r²SCAN gives the (110) surface plane of MnIr7 in Fm-3m an electron work function of 5.0 eV.
r²SCAN+rVV10 predicts that the (114) surface plane of MgSb2 in Immm has an electron work function of 4.4 eV.
r²SCAN predicts that the (20-1) surface plane of YPt8P2 in C2/m has an electron work function of 5.3 eV.
r²SCAN gives the (100) surface plane of Sc4SiSe3 in I4/mmm an electron work function of 3.3 eV.
r²SCAN predicts that the (100) surface plane of Y12Pd5In in Immm has an electron work function of 2.9 eV.
r²SCAN+rVV10 predicts that the (112) surface of La2MgAl7 in P-4m2 has an electron work function of 4.1 eV.
r²SCAN predicts that the (110) surface of BaZnIn3 in I4mm has an electron work function of 3.4 eV.
r²SCAN predicts that the (131) surface plane of MgZr8 in Cmcm has an electron work function of 3.4 eV.
r²SCAN gives the (10-10) surface plane of Hf3Ta2Ge3 in P6_3/mcm an electron work function of 4.7 eV.
r²SCAN gives the (-211) surface plane of Li3Cu8 in P-1 an electron work function of 4.2 eV.
r²SCAN predicts that the (001) surface plane of Cr3AlB4 in Pmmm has an electron work function of 4.0 eV.
r²SCAN+rVV10 gives the (0001) surface plane of hexagonal close-packed zinc an electron work function of 4.2 eV. Experimentally, it has a work function of 4.4 eV (single crystal, (0001) face, photoemission).
r²SCAN+rVV10 predicts that the (201) surface plane of Zr3Ge2 in P4/mbm has an electron work function of 4.1 eV.
r²SCAN gives the (001) surface plane of Ni4Al in I4/m an electron work function of 4.8 eV.
r²SCAN gives the (210) surface plane of MgZr2Ga2 in P4/mbm an electron work function of 4.3 eV.
r²SCAN gives the (10-10) surface plane of CuSb in P6_3/mmc an electron work function of 4.5 eV.